DFT results

Formula, Space group, Case, Theory, Remark, Result, expt.
Al2TaNbO8, #8, -, HSE06@PBE, -, computed electronic band gap 4.99 eV, -
Si6GeC3Sn2, P1, -, PET-OMat-S (machine-learned potential), doubtful: the cell and its end members may not have kept one structure, mixing energy relative to Si3Ge2Sn and Si3C2Sn in the Cm structure 69.59 meV atom⁻¹, -
PbCd4S5, #12, "neutral Vac_{S} center (next to 4 Cd and 2 Pb), 30-atom cell, μi = μi(pure element)", PET-MAD-S 1.6 (machine-learned potential), -, formation energy 2.55 eV, -
LaPt5, #191, "neutral Pt_{i} center, simulation box of 36 atoms", r2SCAN, -, maximum host-atom displacement 0.461 Å, -
SnGe6C, #156, "In_{Sn} center, 1 of 4 replaced", PBEsol, doubtful, density of states within about 0.4 eV of the Fermi energy 0.092 states/eV per atom, -
Ta2SeS3, P3m1, -, PBE+D3(BJ), doubtful: the cell and its end members may not have kept one structure, mixing energy relative to TaSe2 and TaS2 in the P-3m1 structure 3.957 meV atom⁻¹, -
MnP-type PdGe, -, -, PBEsol, -, average volume per atom 15.8 Å3/atom, volume = 15.75 Å³/atom (diffraction)
TiW3, Cmmm, "(010) surface, 6.7 Å film", PBEsol, -, electron work function 4.88 eV, -